Calculated properties

ZnMoS4 (P2/c, no. 13) by PBEsol -> volume per atom 20 A^3/atom
LaLiSTe (R-3m, no. 166), under biaxial strain of +0.75% in the (10-10) plane by HSE06 -> volume per atom 28 A^3/atom
Nb2AuC (R-3m, no. 166), under biaxial strain of +0.5% in the (10-10) plane by r2SCAN -> volume per atom 15 A^3/atom
MgC2 (P42/mnm), +0.8% biaxial strain in the (110) plane by MACE-MPA-0 (machine-learned potential) -> volume per atom 13 A^3/atom
Ca2PSb2 (Immm, no. 71) by optB86b-vdW -> volume per atom 26 A^3/atom
Ca3InAsO3 (P63/mmc, no. 194) by r2SCAN -> volume per atom 23 A^3/atom
BaMoAsO6 (P312) by PET-OMat-S (machine-learned potential) -> volume per atom 15 A^3/atom
Ta2V2GeSi (P4mm) by r²SCAN+SOC -> volume per atom 15 A^3/atom
YZnGa (P63mc), at 4 GPa by PET-OMAD-S (machine-learned potential) -> volume per atom 18 A^3/atom
Mg4Zn2S3Se3 (P3m1, no. 156) by r2SCAN -> volume per atom 23 A^3/atom
CdZn3Se2STe (Cm, no. 8) by PET-MAD-S 1.6 (machine-learned potential) -> volume per atom 25 A^3/atom
caesium sulfide (Cs2S) (Fm-3m, no. 225) by PET-OMat-S (machine-learned potential) -> volume per atom 46 A^3/atom [experimental value: Cs2S (Pnma): volume = 39.93 Å³/atom (diffraction)]